DFT results

- tetragonal Ba1 Ca1 Cu1 (space group I4mm): DFT (r2SCAN) mean atomic volume 34 Å^3/atom
- Nb4W (space group R-3m): DFT (r2SCAN) mean atomic volume 18 Å^3/atom
- ZrPd2Au (space group I4/mmm): hybrid DFT (HSE06) compression modulus 177 GPa
- monoclinic Ca1 Ge3 S4 (space group Pm), (010) in-plane biaxial strain of +2.4%: hybrid DFT (HSE06) calculated bandgap energy 1.2 eV
- trigonal Cr1 Mo1 S8 Sn2 (space group P3m1): rVV10 (remark: not the ground state) formation energy from the elements -0.4 eV/atom
- orthorhombic La2 Pd2 Si1 (space group Immm): DFT (r2SCAN) mean atomic volume 22 Å^3/atom
- YGaH6 (space group R-3m), +1% biaxial strain in the (0001) plane: DFT (r2SCAN) out-of-plane strain normal to (0001) -0.430 %
- PtCu3 (space group Cmmm): PET-MAD-S 1.6 (machine-learned potential) formation energy from the elements -0.1 eV/atom [expt.: PtCu3 (Pm-3m): formation enthalpy -43.19 kJ/mol (powder, direct synthesis calorimetry)]
- monoclinic ordered Mg₀.₂Zn₀.₈Se₀.₆Te₀.₄ (space group Cm): DFT-PBEsol mean atomic volume 25 Å^3/atom
- tetragonal Li1 Ti2 (space group I4/mmm): hybrid DFT (HSE06) wavenumber of the lowest-lying optical phonon at the Brillouin zone centre (negative if imaginary) 127.0 cm⁻¹
- AgTi2As3 (space group P-4m2): rSCAN density of electronic states g(E) within roughly 0.2 eV on either side of the Fermi level 0.470 states/eV per atom
- BaCaGa (space group P4/nmm): DFT (r2SCAN) ρ_0 × λ (∥ c) 68.63 10⁻¹⁶ Ω m²
- monoclinic Li2 Se2 Sn1 Te2 Zn1 (space group C2): DFT-PBEsol hole conductivity effective mass (directional harmonic mean) 0.458 mₑ, G_Hill 13.14 GPa, Hill Young's modulus E_H 34.84 GPa, Poisson's ratio (Hill) 0.326, longitudinal wave velocity of the polycrystalline aggregate 3.287 km s⁻¹
- rhombohedral ordered Mg₀.₈Hg₀.₂S₀.₄Se₀.₆ (space group R3m), strained +1.2% in shear between [112̄0] and [0001]: DFT-PBEsol (remark: without LO-TO splitting) highest Γ-point phonon frequency 376 cm⁻¹
- trigonal lithium indium disulfide (space group P3̄m1): SevenNet-0 (machine-learned potential) formation energy from the elements -0.9 eV/atom
- NaAlSe2 (space group R-3m): PBEsol+D3 mean atomic volume 20 Å^3/atom [expt.: NaAlSe2 (C2/c): volume 24.88 Å³/atom (diffraction)]